Calculated properties

ZnCdSe2 (P-4m2, No. 115)
functional: DFT (PBEsol)
calculated band gap: 0.9 eV
experiment: ZnCdSe2 (alloy, F-43m): band gap = 2.1 eV (experimental value quoted from Adachi's 2009 compilation)